We ran DFT-r2SCAN on MnFe2Ge (R-3m) (+3% biaxial strain in the (0001) plane) and found that its DOS within ~0.4 eV of EF is 0.901 states/eV per atom, its DOS spin polarization near EF is -37.86 % and its largest local magnetic moment (spin contribution) is 3.333 μB. When FeRhPtAl (Pmmm) (P = 1.5 GPa) is calculated with r2SCAN+rVV10, the DOS within ~0.2 eV of EF is 0.603 states/eV per atom, the average vF is 3.350 10⁵ m/s, the DOS spin polarization near EF is -72.71 % and the largest local magnetic moment (spin contribution) is 3.249 μB. When La4Ti3O12 (R-3) is measured, the band gap is 3.95 eV (powder, diffuse reflectance onset). When La4Ti3O12 (R-3) is calculated with DFT-PBEsol, the computed VBM–CBM gap is 2.95 eV. We ran PET-MAD-S 1.6 (machine-learned potential) on K6CSe (P-6m2) and found that its mean atomic volume is 34.1 Å^3/atom.